ZrOHI in R-3m, at 2 GPa; HSE06+D3(BJ); lowest optical phonon at the zone centre (negative if imaginary): 66.13 cm⁻¹
cubic CaSiO3 perovskite in Pm-3m, uniaxial strain ∥ [001]: +2%; DFT (PBEsol); lowest optical phonon at the zone centre (negative if imaginary): 201.0 cm⁻¹; mean electronic relative permittivity: 3.836; long-wavelength refractive index (mean over directions): 1.959; birefringence (extraordinary less ordinary index): 0.011 [expt.: unstrained CaSiO3 (wollastonite, P-1): refractive index 1.61 (at 589 nm, anisotropic crystal), size of the birefringence 0.014 (single crystal, at 589 nm)]
anatase-type SnO2; PET-OMat-S (machine-learned potential); lowest optical phonon at the zone centre (negative if imaginary): 139.4 cm⁻¹
AlIn3As2Sb2 in Pmm2, +3% strain along the [010] axis, no transverse cell relaxation; DFT (r2SCAN); lowest optical phonon at the zone centre (negative if imaginary): 40.42 cm⁻¹
6H-CdI2 in P3m1; r2SCAN+rVV10; lowest optical phonon at the zone centre (negative if imaginary): 14.05 cm⁻¹
Hf2YN3 in P-3m1; MACE-MPA-0 (machine-learned potential); lowest optical phonon at the zone centre (negative if imaginary): 85.44 cm⁻¹
CuCaTeF in P4/nmm, +1.5% (001) biaxial strain; PBEsol+SOC; lowest optical phonon at the zone centre (negative if imaginary): 28.06 cm⁻¹
Ga3MgSr in I-4m2; HSE12; lowest optical phonon at the zone centre (negative if imaginary): 92.23 cm⁻¹
B6Ge in R-3m; DFT (PBEsol); lowest optical phonon at the zone centre (negative if imaginary): 130.2 cm⁻¹
Zn2PdBaSi in I4mm, shear strain of +1.5% between the [110] and [001] directions; hybrid DFT (HSE06); lowest optical phonon at the zone centre (negative if imaginary): 83.32 cm⁻¹
AlB2 in P6/mmm, uniaxial strain ∥ [0001]: -0.5%; DFT (r2SCAN); lowest optical phonon at the zone centre (negative if imaginary): 307.7 cm⁻¹
CuPtF6 in R-3, +1% uniaxial strain along [0001]; SevenNet-0 (machine-learned potential); lowest optical phonon at the zone centre (negative if imaginary): 95.20 cm⁻¹
TeSe3O in P1, -2% (010) biaxial strain; DFT (r2SCAN); lowest optical phonon at the zone centre (negative if imaginary): 36.24 cm⁻¹
Al3GaN3As in P3m1, -0.8% (0001) biaxial strain; PET-OMAD-S (machine-learned potential); lowest optical phonon at the zone centre (negative if imaginary): 82.38 cm⁻¹
PtSnS3Te in P3m1; rVV10; lowest optical phonon at the zone centre (negative if imaginary): 32.43 cm⁻¹
PtRbF6 in R-3m; DFT (PBEsol); lowest optical phonon at the zone centre (negative if imaginary): -27.96 cm⁻¹
zinc blende CdS in F-43m, +0.5% (110) biaxial strain; DFT (r2SCAN); lowest optical phonon at the zone centre (negative if imaginary): 227.0 cm⁻¹; mean lattice thermal conductivity at 300 K: 16.18 W/(m K); mean lattice thermal conductivity at 300 K with a single isotope of each element: 17.09 W/(m K) [expt.: unstrained CdS (P63mc): thermal conductivity 16 W/(m K) (300 K)]
InZr2Mg in Fm-3m; PET-OMAD-S (machine-learned potential); lowest optical phonon at the zone centre (negative if imaginary): 151.0 cm⁻¹
IrPS in P2_13, uniaxial strain ∥ [001]: +3.6%; DFT (PBEsol); lowest optical phonon at the zone centre (negative if imaginary): 132.3 cm⁻¹
AgCuF6 in P312, +3.6% shear strain between [11-20] and [1-100]; DFT (r2SCAN); lowest optical phonon at the zone centre (negative if imaginary): 135.6 cm⁻¹
Al3Ga2InSb6 in P3m1, at 4 GPa; MACE-MPA-0 (machine-learned potential); lowest optical phonon at the zone centre (negative if imaginary): 25.51 cm⁻¹
PdPt6Ti in P4/mmm, at 10 GPa; hybrid DFT (HSE06); lowest optical phonon at the zone centre (negative if imaginary): 92.30 cm⁻¹
CdPd2Pt2 in Immm; PET-OMat-S (machine-learned potential); lowest optical phonon at the zone centre (negative if imaginary): 61.95 cm⁻¹
RuAsTe in P2_1/c, shear strain of +5.4% between the [100] and [010] directions; DFT (PBEsol); lowest optical phonon at the zone centre (negative if imaginary): 95.45 cm⁻¹
In2LiNaSe4 in I-4, in the unit cell of NaLiGa2Se4; DFT (PBEsol); lowest optical phonon at the zone centre (negative if imaginary): 35.40 cm⁻¹; mean electronic relative permittivity: 5.938; long-wavelength refractive index (mean over directions): 2.437; birefringence (extraordinary less ordinary index): -0.001
CaSrF2 in R-3m; PET-MAD-S 1.6 (machine-learned potential); lowest optical phonon at the zone centre (negative if imaginary): 124.7 cm⁻¹
PbZnAg2S4 in I-4, -1% (001) biaxial strain; PET-OMat-S (machine-learned potential); lowest optical phonon at the zone centre (negative if imaginary): 31.31 cm⁻¹
SnMg3S4 in P4/mmm; PET-OMAD-S (machine-learned potential); lowest optical phonon at the zone centre (negative if imaginary): 63.35 cm⁻¹
ZrSeS4 in P2/m; rVV10; lowest optical phonon at the zone centre (negative if imaginary): -82.57 cm⁻¹
ZrScY in P3m1; DFT (PBEsol); lowest optical phonon at the zone centre (negative if imaginary): 60.14 cm⁻¹; resistivity from phonons at 300 K (in the basal plane): 69.56 μΩ cm; resistivity from phonons at 300 K (along c): 139.6 μΩ cm; electron-phonon coupling constant λ: 0.756; electrons' mean free path at 300 K: 1.857 nm
SnTi2Ca2SiO10 in C2, +2.25% (010) biaxial strain; hybrid DFT (HSE06); lowest optical phonon at the zone centre (negative if imaginary): -239.7 cm⁻¹
Ga2InP3 in I-4m2; DFT (r2SCAN); lowest optical phonon at the zone centre (negative if imaginary): 71.68 cm⁻¹; mean lattice thermal conductivity at 300 K: 51.39 W/(m K); lattice thermal conductivity across the c axis at 300 K: 57.99 W/(m K); mean lattice thermal conductivity at 300 K with a single isotope of each element: 53.70 W/(m K)